Calculated properties

ScAu (Pm-3m) | DFT (LDA) | volume per atom: 18 Å3/atom [measured: volume 19.14 Å³/atom (diffraction)]
3C-elemental silver | DFT-PBEsol | volume per atom: 17 Å3/atom [measured: volume 17.06 Å³/atom (diffraction)]
beta-brass (CuZn) (Pm-3m), at 8 GPa | DFT-r2SCAN | volume per atom: 12 Å3/atom [measured: CuZn (Pm-3m) at ambient pressure: volume 12.77 Å³/atom (diffraction)]
Al2GaN3 (I4/mmm) | DFT-r2SCAN | volume per atom: 9 Å3/atom
fcc copper, -2.4% biaxial strain in the (001) plane | EAM (force field) | volume per atom: 12 Å3/atom [measured: unstrained Cu (Fm-3m): volume 11.50 Å³/atom (diffraction)]
Ga2AlN3 (P3m1), +3% biaxial strain in the (0001) plane | DFT-PBE | volume per atom: 12 Å3/atom
zinc-blende TaN (F-43m) | DFT-r2SCAN | volume per atom: 13 Å3/atom [measured: TaN (P6/mmm): volume 11.31 Å³/atom (diffraction)]
LaAuGe (P63mc), -1.5% biaxial strain in the (0001) plane | DFT-PBEsol | volume per atom: 23 Å3/atom [measured: unstrained LaAuGe (P63mc): volume 23.45 Å³/atom (diffraction)]